Computed values

compound	space group	case	lab value	method	atomic volume [A^3/atom]
Al4P3As	R3m, rhombohedral	uniaxial [11-20] strain of -0.5%	-	PET-OMAD-S+D3(BJ) (machine-learned potential)	20.5
CsCdBr3	P63/mmc, hexagonal	uniaxial [11-20] strain of +1%	unstrained CsCdBr3 (P63mc): volume = 34.87 Å³/atom (293 K, diffraction)	PBE+D3(BJ)	34.3
rhombohedral BiFeO3	R3c	-	volume = 12.47 Å³/atom (295 K, diffraction)	DFT (r2SCAN)	12.4
Li3Cd	Fm-3m, cubic	-	-	vdW-DF2	18.0
Cd5S4Se	R3m, rhombohedral	(10-10) biaxial strain, ε = -1.6%	-	Stillinger-Weber (force field)	24.8
TmMnAl3	Pnma, orthorhombic	-	-	DFT (PBE)	18.0
Y3Si6N11	P4bm	at 3 GPa	-	GFN1-xTB (tight binding)	12.4
monoclinic Li2ZrO3	-	-	-	rigid-ion Morse (force field)	10.1